Formula & Space group & Case & Method & Remark & Result & experimental value \\
\hline
monoclinic zirconium(IV) oxide & - & Sc$_{\mathrm{Zr}}$-Y$_{\mathrm{Zr}}$ pair & HSE & shallow levels aren't counted & lowest stable charge -2 e & - \\
CaLa$_2$PtO$_6$(001) slab & P2$_1$/c & top layer half a plane of La, then O & r²SCAN & - & theoretical gap at face 2.29 eV & - \\
LaScTeO6 & P-31c & (10-10) surface, ending in Sc (out of ScTe) over 2 O, 2 O, Te (out of ScTe) and 2 O & r²SCAN & - & outer atoms move out from slab middle (Sc) -0.25 Å & - \\
CsAsSe2 & Pbca & Sn on As's site & HSE & further charges may be stable & transition level above valence band (0/-1) 0.72 eV; transition level below conduction band (0/-1) 1.28 eV & - \\
molybdenite (moly disulfide) & P6$_3$/mmc & Cl$_{\mathrm{S}}$-N$_{\mathrm{S}}$ pair & r²SCAN & - & binding energy (positive if they attract) (Cl_S(+1) + N_S(-1) → Cl_S–N_S(0)) 0.70 eV; binding energy (positive if they attract) (Cl_S(0) + N_S(-1) → Cl_S–N_S(-1)) 0.32 eV & - \\
ramsdellite titanium(IV) oxide(101) slab & - & top layer O, then TiO, from the bulk band edges & r²SCAN & - & ionization potential 7.98 eV & TiO2 (I41/amd): ionisation energy = 8.07 eV ((101) face, photoelectron spectroscopy) \\
ordered Ga$_{1.5}$Al$_{0.5}$O$_3$ & R$\bar{3}$ & neutral V$_{\mathrm{Al}}$, Al-rich & r²SCAN & - & unrelaxed formation energy 14.35 eV; change of net moment 1 μB & - \\
TaRu7 & P-6m2 & dilute As solute & r²SCAN & it replaces Ru; with a chemical potential of 0.0 eV for the replaced atom & heat of solution from its element -0.26 eV & - \\
CrB-type tungsten monoboride(001) slab & - & top layer WB, then WB & r²SCAN & - & surface energy 3.61 J/m2 & - \\
GdY$_{15}$O$_{24}$(110) slab & C2 & top layer YO$_3$, then 2 Y, from the bulk band edges & r²SCAN & - & electron affinity 0.54 eV & - \\
α-aluminum(III) oxide & R$\bar{3}$c & Si$_{\mathrm{Al}}$-V$_{\mathrm{Al}}$ pair & PBE0 & Si_Al–v_Al can rearrange into a lower defect; v_Al can rearrange into a lower defect & binding energy (positive if they attract) (Si_Al(+1) + v_Al(0) → Si_Al–v_Al(+1)) 0.73 eV; binding energy (positive if they attract) (Si_Al(+1) + v_Al(-1) → Si_Al–v_Al(0)) 1.06 eV; binding energy (positive if they attract) (Si_Al(+1) + v_Al(-2) → Si_Al–v_Al(-1)) 1.37 eV; binding energy (positive if they attract) (Si_Al(+1) + v_Al(-3) → Si_Al–v_Al(-2)) 1.62 eV & - \\
Zn$_3$BeTe$_4$ & P$\bar{4}$3m & V$_{\mathrm{Be}}$ & r2SCAN+rVV10 with HSE06 band edges & further charges may be stable & transition level above valence band (-1/-2) 0.58 eV; transition level below conduction band (-1/-2) 2.20 eV & - \\
Ca$_4$Al$_2$Si$_2$O$_{11}$ & C2 & Mg$_{\mathrm{Al}}$ & r2SCAN with HSE06 band edges & further charges may be stable & emission width at 300 K (electron capture at charge 0) 0.77 eV & - \\
MnGaAl(101) slab & P4$_2$/mmc & top layer half a plane of Mn, then 2 Al & r²SCAN & - & work function 4.16 eV & - \\
zinc-blende cadmium(II) telluride & F$\bar{4}$3m & migration of the silicon interstitial, q = +2 & r²SCAN & - & migration barrier (in all three dimensions) 0.77 eV & - \\
ordered Mg$_{0.75}$Hg$_{0.25}$Se(210) slab & P$\bar{4}$3m & top layer Hg (out of MgHg), then Se, half a plane of Mg and Se, from the bulk band edges & r2SCAN+rVV10 & - & ionization potential 6.14 eV & - \\